DFT results

| Compound | Space group | Case | experimental value | Functional | Remark | Result |
|---|---|---|---|---|---|---|
| Y3IrO | Cmcm | (100) surface, 5.5 Å film | - | r2SCAN meta-GGA | - | theoretical band gap 0.00 eV |
| CdHg2Mg2S4Se | Imm2 | - | - | r2SCAN meta-GGA | - | volumetric mass density 6.283 g cm⁻³; average nearest-neighbour interatomic distance 2.665 Å; a-axis lattice constant 3.857 Å; unit cell dimension b 5.416 Å; unit cell dimension c 19.47 Å; mean Cd–neighbor distance (6 nearest neighbors) 2.756 Å |
| Hf2TiS2Se4 | P-1 | - | - | r²SCAN+D3(BJ) | - | cell volume per atom 23.2 Å^3/atom |
| Tl2PbI4 | C2/m | - | - | GGA-PBEsol | - | polycrystalline shear modulus in the Voigt-Reuss-Hill approximation 3.54 GPa; Young's modulus (Voigt–Reuss–Hill average) 9.48 GPa; ν_H 0.337; polycrystalline longitudinal elastic wave velocity v_l 1.517 km/s; shear sound speed (polycrystalline) 0.752 km/s |
| NdAlH6 | R-3m | (11-20) surface plane, 6.3 Å slab | - | PET-OMat-S (machine-learned potential) | - | γ_surf 0.37 J/m^2 |
| BiTeCl | P6_3mc | nanosheet, 1-layer slab | bulk BiTeCl (polar hexagonal layered, P63mc): band gap = 0.7 eV (optical spectroscopy) | rev-vdW-DF2 | - | theoretical smallest valence-to-conduction band gap at the same k-point 1.784 eV |
| Ba2Ge2As3P | C2 | - | - | PBEsol+D3(BJ) | - | ΔE_mix vs. I-42d BaGeP2 and I-42d BaGeAs2 1.037 meV per atom |
| Mg2Zr4In9Pb | Cm | pair in the close arrangement | - | optB88-vdW | - | DOS within ~0.4 eV of E_F 0.486 states/eV per atom |
| WMoVSe6 | - | sheet | - | HSEsol | doubtful: the k-mesh, or the interpolation on it, may be too coarse | theoretical largest E_g near the Fermi energy 0.987 eV; theoretical ε(lowest unoccupied) − ε(highest occupied) 0.987 eV |
| Mg2Sc6N | Fm-3m | neutral N vacancy, 36-atom cell, from the pure elements | - | HSE06 hybrid DFT | doubtful: it includes the strain energy of another functional's geometry | defect formation energy 4.78 eV |
| CaPt2AlSi | P4/nmm | - | - | PET-OMat-S (machine-learned potential) | - | bulk modulus K 113 GPa |
| VCr | Imma | - | - | OFR2 | - | DOS within ~0.2 eV of E_F 0.799 states/eV per atom; Fermi velocity averaged over the Fermi surface 4.000 10⁵ m/s |